DFT results

In the lab, unstrained GeS0.5Se0.5 (alloy, Pnma) shows a smallest direct gap of 1.38 eV (polarised absorption and photoreflectance). At the rev-vdW-DF2 level, ordered GeS0.5Se0.5 [Pmn21, No. 31] (+1.6% biaxial strain parallel to (010), zero out-of-plane strain) shows a calculated minimum vertical band gap of 1.115 eV.
According to r²SCANh, Ge4PbSi10Sn [Amm2, No. 38] (+1.5% biaxial strain parallel to (010), zero out-of-plane strain) has a calculated minimum vertical band gap of 1.014 eV.
At the r2SCAN level, ScInSe2 [R3m] shows a calculated minimum vertical band gap of 1.223 eV.
At the HSE06 level, Pb5Se4Te [P63/mmc] shows a calculated minimum vertical band gap of 1.330 eV.
According to RS-DDH, PbSnS2 [Amm2] (-0.5% biaxial strain in the (001) plane) has a calculated minimum vertical band gap of 1.079 eV.
According to HSEsol, As3B7Sb4 [R3, No. 146] ((0001) in-plane biaxial strain of -1.2%) has a calculated minimum vertical band gap of 2.376 eV.
Experimentally, C2H8CdI2N4S2 (P21/c) has an optical gap of 3.83 eV (ultraviolet cut-off of the transmission spectrum). At the DD-RSH-CAM level, C2H8CdI2N4S2 [P21/c, No. 14] shows a calculated minimum vertical band gap of 5.689 eV.
In experiments on unstrained Mg2O4Si (forsterite, Pnma), the band gap is 8.8 eV. At the HSE06 level, Mg2O4Si [P-3m1, No. 164] (-2.25% [1-100] uniaxial strain, lateral dimensions fixed) shows a calculated minimum vertical band gap of 6.785 eV and a median optical excitation energy of 14.52 eV.